We ran PET-OMAD-S (machine-learned potential) on tetragonal AgO (P42/mmc, No. 131) and found that its average volume per atom is 14.2 A^3/atom. Experimentally, AgO (C2/c) has a volume of 13.31 Å³/atom (diffraction).

We ran DFT-PBEsol on NaCaCoH6 (F-43m) and found that its conduction-band effective mass is 0.66 m_e.

When Be3CdSeTe3 (R3m) is calculated with DFT (r2SCAN), the average volume per atom is 24.1 A^3/atom.

When Ga5Al3N7Sb (P3m1) is calculated with AM05, the density of states N(E) averaged over approximately EF ± 0.4 eV is 0.076 states/eV per atom.

We ran DFT (r2SCAN) on MoIr3 (P63/mmc) (remark: without LO-TO splitting) and found that its top zone-centre optical mode is 217 cm-1.

When monoclinic ORb2Se2Zn2 (C2/m, No. 12) (-2% uniaxial strain along [100]) is calculated with DFT-PBEsol, the ε(0) is 10.4.

We ran DFT-PBEsol on tetragonal Pb4Se2Te3Zn (I-4m2, No. 119) (remark: without LO-TO splitting) and found that its top zone-centre optical mode is 161 cm-1.

We ran TPSS on cubic Bi4GaIn3 (P-43m, No. 215) and found that its density of states N(E) averaged over approximately EF ± 0.2 eV is 0.108 states/eV per atom.

We ran BEEF-vdW on wurtz-kesterite Cu2S4SiZn and found that its computed lowest direct band-gap energy E_dir is 1.859 eV. In the lab, Cu2S4SiZn (wurtz-stannite, Pmn21) shows a smallest direct gap of 3.32 eV (300 K).

We ran GFN1-xTB (tight binding) on Al3GaPAs3 (R3m) and found that its average volume per atom is 22.0 A^3/atom.

We ran hybrid DFT (HSE06) on monoclinic GePbSi2 (Cm, No. 8) and found that its average volume per atom is 25.1 A^3/atom.

When orthorhombic La3P2Te (Immm, No. 71) is calculated with WC, the average volume per atom is 29.0 A^3/atom.